TiNbRh6Pb4 (Cmmm, No. 65) by PET-MAD-S 1.6 (machine-learned potential) (remark: doubtful: it relaxed to a cell whose proportions differ from the given one's by over 8%) -> cell volume per atom 17.9 A^3/atom
YWO4 (I41/a), at 12 GPa by PET-OMat-S (machine-learned potential) -> cell volume per atom 11.3 A^3/atom
BaIrIn2 (Cmcm, No. 63), +1% biaxial strain parallel to (001) by r2SCAN -> cell volume per atom 26.6 A^3/atom [experiment: unstrained BaIrIn2 (Cmcm): volume 25.71 Å³/atom (diffraction)]
Eu2LuTaO6 (Fm-3m, No. 225) by PBE+U -> cell volume per atom 14.3 A^3/atom
Ca2Mg2SiGe (Pmc2_1, No. 26) by r2SCAN -> cell volume per atom 22.9 A^3/atom
HfTi2PdNi3P4 (Pm) by MACE-MPA-0 (machine-learned potential) -> cell volume per atom 14.4 A^3/atom
InAu2Sb3 (Imm2, No. 44) by r2SCAN -> cell volume per atom 28.1 A^3/atom
Ti2Ru4Ni2Al3Si (I4mm, No. 107) by PET-OMat-S (machine-learned potential) -> cell volume per atom 13.4 A^3/atom
SnPt2S3Se3 (P3m1, No. 156), -0.8% biaxial strain parallel to (0001) by r2SCAN+D3(BJ)-ATM -> cell volume per atom 21.6 A^3/atom
AuBiTe (C2/c, No. 15) by r2SCAN+D3(BJ)-ATM -> cell volume per atom 28.7 A^3/atom
MgCdZn4Se6 (P3m1) by r2SCAN -> cell volume per atom 24.3 A^3/atom
wolframite-type GaTaO4 (P2/c), +2% biaxial strain in the (010) plane by r2SCAN -> cell volume per atom 10.8 A^3/atom
Ni2GeSi (P4/nmm), +1.5% biaxial strain in the (001) plane by PET-OMat-S (machine-learned potential) -> cell volume per atom 12.6 A^3/atom
In5GaAs4Sb2 (Pmm2) by LDA -> cell volume per atom 28.9 A^3/atom
C6H14F2N2O10Sn2 (P-1), at 2 GPa by r2SCAN+rVV10 -> cell volume per atom 8.7 A^3/atom [experiment: C6H14F2N2O10Sn2 (P-1) at ambient pressure: volume 9.83 Å³/atom (diffraction)]
K2HgSiTe4 (P4/nbm, No. 125), P-42m ordering, 100% unlike pairs by PBEsol -> cell volume per atom 32.1 A^3/atom
Sc2Pt11AuIn2 (I4/mmm, No. 139) by PET-OMat-S (machine-learned potential) -> cell volume per atom 16.5 A^3/atom
Ga2CS (I-42d, No. 122) by SevenNet-l3i5 (machine-learned potential) -> cell volume per atom 16.2 A^3/atom
hematite (iron(III) oxide) by PBEsol (remark: doubtful) -> cell volume per atom 8.5 A^3/atom [experiment: volume 10.04 Å³/atom (diffraction)]
Ca2PI (P3m1) by SCAN -> cell volume per atom 32.8 A^3/atom [experiment: Ca2PI (R-3m): volume 29.75 Å³/atom (diffraction)]
MgHgZn3S5 (Imm2, No. 44) by HSE06 -> cell volume per atom 21.6 A^3/atom
AgGa3As2Te2 (P-4m2, No. 115) by PBEsol -> cell volume per atom 26.2 A^3/atom
Ca4As2ClI (R-3m) by HSE06 -> cell volume per atom 29.2 A^3/atom
SiO2 (silicon dioxide) (Pnma, No. 62) by r2SCAN -> cell volume per atom 8.4 A^3/atom [experiment: SiO2 (P3221): volume 12.55 Å³/atom (diffraction)]
NaAlTe2 (P-3m1, No. 164) by HSE06 -> cell volume per atom 26.8 A^3/atom
Mg4PdAg2 (R-3m, No. 166) by r2SCAN -> cell volume per atom 19.1 A^3/atom
Sr2GeS3 (C2/c) by MACE-MPA-0 (machine-learned potential) -> cell volume per atom 26.0 A^3/atom
C6H11AuCl2S3 (P2_12_12_1, No. 19) by rVV10 -> cell volume per atom 12.2 A^3/atom [experiment: volume 12.47 Å³/atom (173 K, diffraction)]
FeSi2 (Cmce), -1.5% biaxial strain in the (100) plane by PBEsol -> cell volume per atom 11.9 A^3/atom [experiment: unstrained FeSi2 (Cmce): volume 12.54 Å³/atom (diffraction)]
VAl8 (I4/mmm, No. 139) by SevenNet-0 (machine-learned potential) -> cell volume per atom 15.7 A^3/atom
Mn3AsCl2Br (Pm, No. 6), -0.5% biaxial strain parallel to (010) by SevenNet-0 (machine-learned potential) -> cell volume per atom 28.3 A^3/atom
Cd2SiTe4 (I-42m) by MACE-MPA-0 (machine-learned potential) -> cell volume per atom 36.0 A^3/atom